PET-OMAD-S (machine-learned potential) predicts that Pt2Bi (P4/nmm, no. 129) (+0.5% equibiaxial strain in (100)) has a volume per atom of 19.2 A^3/atom.
MACE-MPA-0 (machine-learned potential) predicts that TiTa2NbCo8 (R3m, no. 160) (-0.8% axial strain in the [0001] direction) has a volume per atom of 12.7 A^3/atom.
revPBE predicts that Mg (Im-3m) has a volume per atom of 23.3 A^3/atom. In the lab, Mg (P63/mmc) shows a volume of 23.79 Å³/atom (diffraction).
r2SCAN gives wurtzite InSb a volume per atom of 35.3 A^3/atom. When InSb (F-43m) is measured, the volume is 33.85 Å³/atom (diffraction).
PBE gives PbHgF3 (R3c, no. 161) a volume per atom of 18.6 A^3/atom.
PBE predicts that BeZr2Co5C2 (P4/mbm, no. 127) has a volume per atom of 10.8 A^3/atom.
PBE gives B2 CuZn (-3.6% equibiaxial strain in (110)) a volume per atom of 12.5 A^3/atom. As measured, unstrained CuZn (Pm-3m) has a volume of 12.77 Å³/atom (diffraction).
MACE-MPA-0 (machine-learned potential) gives pyrite-type SnO2 (Pa-3) (at 6 GPa) a volume per atom of 11.1 A^3/atom. In the lab, SnO2 (P42/mnm) at ambient pressure shows a volume of 11.91 Å³/atom (diffraction).
PBE gives PtIr3Ge2Si2 (Amm2, no. 38) a volume per atom of 14.8 A^3/atom.
PBE+D3 predicts that Cu3AsP2Cl2 (Fmm2, no. 42) has a volume per atom of 20.1 A^3/atom.
PBE predicts that AlH3 (R-3c, no. 167) (+1% axial strain in the [0001] direction) has a volume per atom of 8.6 A^3/atom. Experimentally, unstrained AlH3 (Pnnm) has a volume of 9.52 Å³/atom (293 K, diffraction).
rVV10 gives γ-GaSe a volume per atom of 25.6 A^3/atom. Measurements on GaSe (P63/mmc) find a volume of 24.24 Å³/atom (diffraction).
LDA predicts that metacinnabar (HgS) has a volume per atom of 24.8 A^3/atom. Experiment gives it a volume of 25.05 Å³/atom (diffraction).
MACE-MPA-0 (machine-learned potential) predicts that Fe2PtNi (Cmmm, no. 65) has a volume per atom of 12.9 A^3/atom.
RPBE gives CdCuO2 (P4/mmm, no. 123) a volume per atom of 12.3 A^3/atom.
PBEsol gives AuSbTe2O8 (P2) a volume per atom of 14.9 A^3/atom.
PBE gives CoFe3B4 (Pm, no. 6) (-3.6% equibiaxial strain in (010)) a volume per atom of 7.7 A^3/atom.
SevenNet-0 (machine-learned potential) gives GeSiN2O (P1, no. 1) (ordering with P1 symmetry, 62% of pairs unlike) a volume per atom of 13.3 A^3/atom.
MACE-MPA-0+D3(BJ) (machine-learned potential) gives Al2O3 (R-3) a volume per atom of 9.0 A^3/atom. Measurements on Al2O3 (R-3c) find a volume of 8.53 Å³/atom (diffraction).
SevenNet-l3i5 (machine-learned potential) predicts that Ni3Al4 (C2/m, no. 12) (+1% axial strain in the [010] direction) has a volume per atom of 14.1 A^3/atom.
PET-OMAD-S+D3(BJ) (machine-learned potential) predicts that GaBNAs (P-6m2, no. 187) (-1% axial strain in the [11-20] direction) has a volume per atom of 15.2 A^3/atom.
PBEsol gives Mn5Si3-type Ti5Si3 a volume per atom of 15.0 A^3/atom. As measured, it has a volume of 15.57 Å³/atom (diffraction).
LDA predicts that Cd2SbBr (P3m1, no. 156) has a volume per atom of 27.6 A^3/atom.
r2SCAN predicts that VPt3 (Pm-3m) has a volume per atom of 14.8 A^3/atom. In experiments on VPt3 (Pm-3m), the volume is 14.59 Å³/atom (diffraction).
LDA gives hcp Sn (P63/mmc) a volume per atom of 25.7 A^3/atom. In the lab, Sn (I41/amd) shows a volume of 27.05 Å³/atom (diffraction).
MACE-MPA-0 (machine-learned potential) predicts that Mg5Au (R32, no. 155) has a volume per atom of 20.4 A^3/atom.
r2SCAN predicts that InGaPSb (Pmm2) (+2% biaxial strain in the (001) plane) has a volume per atom of 27.7 A^3/atom.
PET-MAD-S 1.6 (machine-learned potential) predicts that Ga3NPAs (Cm) (+1% biaxial strain in the (001) plane) has a volume per atom of 17.8 A^3/atom.
PBE predicts that BiFeO3 (R3c, no. 161) (+0.5% equibiaxial strain in (0001)) (remark: not the ground state; doubtful) has a volume per atom of 12.5 A^3/atom. Experiment gives unstrained BiFeO3 (R3c) a volume of 12.36 Å³/atom (296 K, diffraction).
MACE-MPA-0 (machine-learned potential) predicts that Ni3Sn2Bi2 (Cm) (-3% biaxial strain in the (010) plane) has a volume per atom of 19.3 A^3/atom.
r2SCAN predicts that Pt2Ni2SiGe3 (Pm, no. 6) (+1.5% equibiaxial strain in (010)) has a volume per atom of 14.8 A^3/atom.
r2SCAN+rVV10 predicts that IrPtO4 (P-3m1, no. 164) (-0.8% equibiaxial strain in (0001)) has a volume per atom of 11.4 A^3/atom.